Computed values

With rMS-RPBEl, we obtain for tetragonal Cu$_5$Mo in P4/mmm a DOS near E$_F$ (about ±0.2 eV) of 0.447 states/eV per atom.
Calculations on orthorhombic Hf$_2$N (dihafnium nitride) in Pnnm with DFT (PBEsol) yield a DOS near E$_F$ (about ±0.2 eV) of 0.431 states/eV per atom.
Calculations on a Cd dopant on an Ag site in rhombohedral Al$_6$Ag in R$\bar{3}$m (substitution level 1/4) with DFT (PBEsol) yield a DOS near E$_F$ (about ±0.4 eV) of 0.352 states/eV per atom.
With DFT (PBEsol), we obtain for CuAgB2S4 in I-4 an atomic volume of 15 A^3/atom.
With AK13, we obtain for Pb4TeSO10 in Cm a direction-averaged hole mass m$_h$ (harmonic mean) of 2.062 m_0.
With r2SCAN meta-GGA, we obtain for a (11$\bar{2}$0) slab of rhombohedral PdY$_2$Se in R$\bar{3}$m (7.9-Å-thick slab) a WF of 3.2 eV.
With r2SCAN meta-GGA, we obtain for rammelsbergite (NiAs2) in Pnnm a length of lattice vector a of 4.754 angstrom, a unit-cell edge length b of 5.770 angstrom, a c-axis lattice parameter of 3.553 angstrom, a D$_{calc}$ of 7.106 g cm⁻³, an average nearest-neighbor distance of 2.346 angstrom and a shortest interatomic distance of 2.346 angstrom. In the lab, it shows a = 4.758, b = 5.795, c = 3.545 Å (powder, on the paper's own axes) and a density of 7.091 g/cm³ (rammelsbergite, calculated from cell, X-ray).
With LC-ωPBE, we obtain for a Rb dopant on a K site (8-fold site) in tetragonal NbK$_3$O$_8$ in I$\bar{4}$2m (substitution level 1/12) a computed largest energy gap near the Fermi level of 10.50 eV and a computed HOMO-LUMO gap of 10.50 eV.
With HSEsol, we obtain for trigonal Nb$_2$CSe$_2$ in P$\bar{3}$m1 a DOS near E$_F$ (about ±0.2 eV) of 0.175 states/eV per atom.
Calculations on a sheet of Na2UI6 in R-3 (2 layers) with rVV10 yield an average nearest-neighbor distance of 3.086 angstrom, a thickness between the outermost atoms of 10.56 angstrom and a mean interlayer spacing ⟨d⟩ of 6.921 angstrom.
Calculations on a (11$\bar{2}$0) slab of trigonal RhBa$_2$ in P$\bar{3}$m1 (8.8-Å-thick slab) with r2SCAN meta-GGA yield a WF of 2.2 eV.
With HSE12s, we obtain for the (110) surface of MnAl in Pm-3m (14.4 Å film) a computed E$_g$ of 0.0 eV.
With DFT (PBEsol), we obtain for a (001)-oriented slab of Sn$_2$In (~7 Å thick, outermost Sn replaced by Si) an average nearest-neighbor distance of 2.861 angstrom, a thickness between the outermost atoms of 3.370 angstrom and a distance from a substituted site to the nearest host atom in the film of 2.861 angstrom.
Calculations on a (11$\bar{2}$0) slab of hexagonal AuAgNa$_2$Te$_2$ in P$\bar{6}$m2 (4.7-Å-thick slab) with DFT (PBEsol) yield a computed E$_g$ of 1.3 eV.
With DFT (PBEsol), we obtain for a neutral Si vacancy in Fe6BSi2 in P31m (27-atom cell, from the pure elements) a formation enthalpy of 2.9 eV.
With PBEsol+SOC, we obtain for the (100) surface of SmPt2Ge2 in P4/nmm (4.3 Å film) a DOS near E$_F$ (about ±0.2 eV) of 2.384 states/eV per atom, a largest local spin magnetic moment μ$_{spin}$ of 5.433 Bohr magnetons and a largest absolute orbital contribution to an atom's magnetic moment of 2.022 Bohr magnetons.
Calculations on monoclinic Sc$_6$Te$_5$ in C2/m with r2SCAN meta-GGA yield a ΔE$_f$ of -1.1 eV atom⁻¹.
With r2SCAN meta-GGA, we obtain for a P dopant on a B site in rhombohedral Pd$_6$La$_2$B in R$\bar{3}$m (substitution level 1/4) a length of lattice vector a of 5.959 angstrom, a c-axis lattice parameter of 15.60 angstrom, an average nearest-neighbor distance at the 6-coordinate dopant site of 2.437 angstrom and an atomic volume change ΔΩ/Ω$_0$ of 1.650 %.
With TM, we obtain for tetragonal NiZrSi in P4/nmm (remark: doubtful: it includes the strain energy of another functional's geometry) a ΔE$_f$ of -1.0 eV atom⁻¹.
With r2SCAN meta-GGA, we obtain for a neutral Se-on-S antisite in Pb7S6Se in R-3 (28-atom cell, from the pure elements) a formation enthalpy of 0.1 eV.
Calculations on a neutral Al vacancy (site 3 of 3) in Sr2Zn3InAl4 in P-4m2 (30-atom cell, from the pure elements) with r2SCAN meta-GGA yield a formation enthalpy of 0.7 eV.
Calculations on a (010) slab of orthorhombic Pb$_2$CaTe$_3$ in Immm (16.0-Å-thick slab) with vdW-DF3-opt1 yield an ionization potential of 4.7 eV.
Calculations on a Mn dopant on a Ge site in post-perovskite magnesium metagermanate (substitution level 1/6) with HSE06 hybrid DFT yield a computed largest energy gap near the Fermi level of 3.795 eV, a computed HOMO-LUMO gap of 3.795 eV, a cell spin magnetic moment of 3 Bohr magnetons and a largest local spin magnetic moment μ$_{spin}$ of 2.774 Bohr magnetons. In the lab, undoped MgGeO3 (Pbca) shows an optical gap of 5.68 eV (polycrystal, 295 K, diffuse reflectance).
With DFT (PBEsol), we obtain for a (11$\bar{2}$0) slab of rhombohedral GaYSe$_2$ in R$\bar{3}$m (8.1-Å-thick slab) an electron affinity (EA) of 3.1 eV.